Task: estimate the HSE12s result for KCr2F7 (Cmmm) (remark: not the ground state).
Answer: maximum spin magnetic moment on a single atom 2.616 Bohr magnetons

Task: estimate the PET-OMAD-S (machine-learned potential) result for Hg3Mg4Se3Te4 (R3m).
Answer: ΔH_f -0.64 eV atom⁻¹

Q: What does HSE06 give for Ag6CaGe2 (P4/mmm)?
A: The mean density of states in a window of roughly ±0.2 eV centred on E_F is 0.220 states/eV per atom.

Task: estimate the PBEsol result for PbZn4Au5 (P4/mmm).
Answer: ΔH_f -0.17 eV atom⁻¹

Task: estimate the PBEsol result for Pb4MgSSe4 (I4/m) (biaxially strained by -0.5% in the (001) plane).
Answer: volume per atom 26.1 Å3/atom

Task: estimate the r²SCAN+D3(BJ) result for V2S5 (P2_1/m).
Answer: mean first-shell distance ⟨R⟩ for the S site 2.239 Å

Task: estimate the HSE06 result for ZrSeS (P-4m2) (-0.5% uniaxial strain along [100]).
Answer: calculated minimum direct energy gap 0.743 eV

Q: What does LDA give for NiB4 (R-3m) (+1.6% biaxial strain in the (0001) plane)?
A: The mean density of states in a window of roughly ±0.2 eV centred on E_F is 0.180 states/eV per atom, the ΔE vs. the undeformed cell is 4.785 meV atom⁻¹ and the avg. in-plane stress (+ = tension) is 6.805 GPa.

Task: estimate the r²SCAN-L result for IrCoGeSi3 (R3m).
Answer: mean density of states in a window of roughly ±0.2 eV centred on E_F 0.331 states/eV per atom

Task: estimate the r²SCAN result for ZrPbO3 (R-3) (uniaxial strain ε = +0.5% along [0001]).
Answer: volume per atom 17.3 Å3/atom
When unstrained ZrPbO3 (Pbam) is measured, the volume is 14.25 Å³/atom (300 K, diffraction).

Task: estimate the r²SCAN+D3(BJ) result for PbCdMg3O6 (R3m).
Answer: mean density of states in a window of roughly ±0.4 eV centred on E_F 0.379 states/eV per atom

Task: estimate the HSE06+D3 result for C4H11NO2S (Pmn2_1).
Answer: calculated minimum direct energy gap 8.095 eV and hole effective mass (harmonic mean over directions) 1.468 m₀